DFT results

Sr3Ge4P6 [P21/m]; DD-r2SCANH with spin-orbit coupling; E_g^dir − E_g (DD-r2SCANH) 0.12 eV
RbIO4 [I41/a]; DFT-r2SCAN; magnetization M 0.00 μB per atom
sodium bismuth oxide NaBiO2 [C2/c]; DFT-r2SCAN; volume 15.5 Å³/atom [lab value: volume 15.60 Å³/atom (diffraction)]
NaScS2 [R-3m]; the relaxation of a second structure type (r2SCAN); DFT bandgap difference (chalcopyrite minus original structure) 1.28 eV; ΔV/V_0 (original phase → chalcopyrite) 32.5 %
gallium titanium oxide Ga2Ti7O6 [C2/m], (111) surface plane; DFT-r2SCAN; WF 3.66 eV
ZrTi2Bi intermetallic [Cmcm]; DFT-r2SCAN; volume 20.9 Å³/atom
hafnium niobium carbide HfNb2C2 [Immm]; DFT-r2SCAN; density ρ 9.28 g/cm³; E_hull (compound itself excluded from the hull) 45 meV atom⁻¹; cohesive energy 7.63 eV per atom; density of states at the Fermi energy 0.27 per eV per atom
strontium nickel molybdenum oxide Sr2NiMoO6 [I4/m]; r2SCAN+U; formation energy per atom -2.50 eV per atom [lab value: formation enthalpy -2418 kJ/mol, or -2.506 eV/atom (powder, 298.15 K, drop solution calorimetry)]
Hf4IrAg intermetallic [P4/mmm]; DFT-r2SCAN; compression modulus 142 GPa
magnesium manganese tin oxide MgMn2SnO6 [R3]; r2SCAN+U; formation energy per atom -2.17 eV per atom
Mg2GeO4 [P-3m1]; AFQMC on cohesion (against r2SCAN); AFQMC correction to the cohesive energy 0.00 eV per atom
copper vanadium oxide CuV4O11 [Cm], (111) surface plane; DFT-r2SCAN (remark: may be polar); surface energy per unit area 0.47 J/m^2
Ni2TaGa intermetallic [Fm-3m]; DFT-r2SCAN; magnetization M 0.00 μB per atom
In2SbP [I-42d], (101) surface plane; DFT-r2SCAN; surface energy per unit area 0.68 J/m^2
ZrNb2C2 [C2/c], (131) surface; DFT-PBEsol; surface energy per unit area 2.22 J/m^2
Bi2(SeO4)(TeO3)2 [C2/c]; an optimally tuned hybrid (PBE-based); optimally tuned short-range exact-exchange fraction 22.2 %; spread of the WF selected for tuning 1.01 Å²
Y2MnRu3 intermetallic [P63/mmc]; DFT-r2SCAN; magnetization M 0.40 μB per atom
CaLaFeSbO6 [P1]; r2SCAN+U; highest magnetic moment on any atom 3.43 μ_B; saturation magnetic polarisation J_s 0.00 T; energy change from FM to the most stable non-FM ordering -9 meV per magnetic atom
HfZn3Ga3 [R-3m], (10-17) surface; DFT-r2SCAN; surface energy per unit area 1.18 J/m^2
titanium tantalum nitride Ti5TaN6 [P63/mmc]; DFT-r2SCAN; shear modulus G 201 GPa; Young's modulus E 494 GPa
CrO(PO4) [Pnma]; r2SCAN+U+rVV10; computed smallest direct band-gap energy E_g,dir 1.65 eV
titanium chromium carbide TiCrC2 [P63/mmc]; DFT-r2SCAN; highest magnetic moment on any atom 0.62 μ_B; saturation magnetic polarisation J_s 0.00 T; unsigned degree of spin polarisation at E_F 0.00 %; energy change from FM to the most stable non-FM ordering -5 meV per magnetic atom
V8MoTc2 [C2/m], (010) surface; DFT-r2SCAN; surface energy per unit area 2.95 J/m^2
CuP4S3Br [P-1]; r2SCAN+rVV10; formation energy per atom -0.26 eV per atom
MnPd4 intermetallic [I4/m]; DFT-r2SCAN; compression modulus 166 GPa
rubidium lead fluoride RbPb2F5 [Immm]; r2SCAN+rVV10; magnetization M 0.00 μB per atom
Cr3Si-type Ti3Pt, (210) surface plane; DFT-r2SCAN; WF 3.92 eV
antiperovskite Sc3AlN, (100) surface plane; BEEF-vdW, on RPBE's structures; energy of adsorption E_ad of oxygen at the BEEF-vdW level -3.68 eV
gallium aluminum antimonide GaAl3Sb4 [P-43m]; HSEsol; magnetization M 0.00 μB per atom
orthorhombic MnCoSi; DFT-r2SCAN; volume 12.0 Å³/atom [lab value: volume 12.34 Å³/atom (diffraction)]
Hf2Zn3 intermetallic [Cmcm], (131) surface plane; DFT-r2SCAN; WF 4.24 eV
La2Co3 intermetallic [Cmce], (010) surface plane; DFT-r2SCAN; WF 2.61 eV